First-principles data

zinc-blende aluminum arsenide in F-43m, no. 216, -1% isotropic strain within the (111) plane
functional: GLLB-SC
calculated band gap: 2.48 eV
experiment: unstrained AlAs (zincblende, F-43m): band gap = 2.15 eV (300 K, indirect)

trigonal WVN2 in P3m1, no. 156, shear strain of +5.4% between the [1-100] and [11-20] directions
functional: r²SCAN
calculated band gap: 0.00 eV

monoclinic ordered W0.375Mo0.625N in Cm, no. 8
functional: GGA-PBE
calculated band gap: 0.00 eV

monoclinic Hf2S3O in P21, no. 4, +1.2% isotropic strain within the (001) plane
functional: HSE06@PBE
calculated band gap: 2.26 eV

Ba3ZrSn2O9 in P4/mmm, -1.2% biaxial strain in the (001) plane
functional: PBE0@PBE
calculated band gap: 3.64 eV

Cd3Hg3Zn2Se8 in Cmm2
functional: HSE
calculated band gap: 1.05 eV

orthorhombic ZrVMn in Imma, no. 74
functional: GGA-PBEsol
calculated band gap: 0.00 eV

TaPtS4 in P2/m, at 0.5 GPa
functional: PBE+D3(BJ)
calculated band gap: 0.00 eV

monoclinic HfSi2N4 in P21/m, no. 11
functional: LAK
calculated band gap: 2.90 eV

rhombohedral Li8HfO6 in R-3, no. 148
functional: GGA-PBE
calculated band gap: 5.46 eV

trigonal ordered Ga0.75Al0.25N in P3m1, no. 156, under uniaxial strain of +0.8% in the [0001] direction
functional: PBEsol+D3
calculated band gap: 2.30 eV
experiment: Ga0.75Al0.25N (alloy, amorphous): optical gap = 4.1 eV (film, from transmission cutoff near 300 nm, UV-visible transmission)

RbHgF3 in Pm-3m, +3% biaxial strain in the (001) plane
functional: GW (G0W0 from LDA)
calculated band gap: 2.40 eV

CdZnO2 in P3m1
functional: vdW-DF2
calculated band gap: 0.00 eV

orthorhombic CuGaAsCl in I212121, no. 24
functional: vdW-DF-cx
calculated band gap: 0.17 eV

MoSSe, 2D sheet
functional: HSE06@PBE
calculated band gap: 1.96 eV

tetragonal WTeMo2O12 in P4, no. 75, -1.5% isotropic strain within the (100) plane
functional: GLLB-SC
calculated band gap: 2.23 eV

hexagonal ordered Si0.5Sn0.5 in P63mc, no. 186
functional: GW (G0W0 from PBE)
calculated band gap: 0.57 eV

tetragonal ordered Hf0.25Ti0.75N in P4/mmm, no. 123
functional: rSCAN
calculated band gap: 0.00 eV

trigonal PdNi6Cu2Sn3 in P-3m1, no. 164, -3% isotropic strain within the (0001) plane
functional: r²SCAN+rVV10
calculated band gap: 0.00 eV

monoclinic In2GaAlN4 in Cm, no. 8, under uniaxial strain of +1.5% in the [100] direction
functional: GW (G0W0 from PBE)
calculated band gap: 1.19 eV

Mg3As2 in P-3m1, on the lattice of Mg3Sb2
functional: r²SCAN0
calculated band gap: 1.66 eV
experiment: unstrained Mg3As2 (cubic, Ia-3): band gap = 2.6 eV

hexagonal ordered W0.4Mo0.6N in P-6m2, no. 187, under uniaxial strain of +2.4% in the [0001] direction
functional: GGA-PBE
calculated band gap: 0.00 eV

monoclinic PtNi3Ge2Si2 in Pm, no. 6, under uniaxial strain of +1% in the [001] direction
functional: r²SCAN
calculated band gap: 0.00 eV

α-BFO
functional: PBE0
calculated band gap: 4.01 eV

orthorhombic KHClF in Ima2, no. 46
functional: mBJ
calculated band gap: 9.00 eV

hexagonal In2GaAlO6 in P-6m2, no. 187, same cell size and shape as Sc2GaAlO6
functional: GGA-PBEsol
calculated band gap: 2.19 eV

rhombohedral Ga2CS in R3m, no. 160
functional: vdW-DF2
calculated band gap: 0.65 eV

hexagonal ordered Mo0.5W0.5N in P-6, no. 174, same cell size and shape as ZrWN2
functional: MS2
calculated band gap: 0.00 eV

tetragonal PTO
functional: HSEsol
calculated band gap: 2.84 eV

rhombohedral TlGeI3 in R3m, no. 160
functional: HSE06@PBE
calculated band gap: 1.30 eV

Fe4Co2PtNi in Amm2, -2.4% uniaxial strain along [100]
functional: GGA-PBE
calculated band gap: 0.00 eV

rhombohedral KYS2 in R-3m, no. 166, -3% isotropic strain within the (0001) plane
functional: GGA-PBE
calculated band gap: 2.13 eV
experiment: KYS2 (R-3m): band gap = 4.01 eV (doped, band edge in photoluminescence excitation)